Calculated properties

HSEsol predicts that AlTi4N3 (P63/mmc) has a bulk elastic modulus of 233 GPa. When it is measured, the bulk modulus is 216 GPa (powder, synchrotron X-ray diffraction in a diamond anvil cell to 55 GPa).
HSE06+D3 gives stephanite (Ag₅SbS₄) an a-axis lattice constant of 7.720 Å, a unit-cell parameter b of 12.258 Å and a cell parameter along the c axis of 8.370 Å. Measurements on it find a = 7.84, b = 12.47, c = 8.54 Å (diffraction, on the paper's own axes).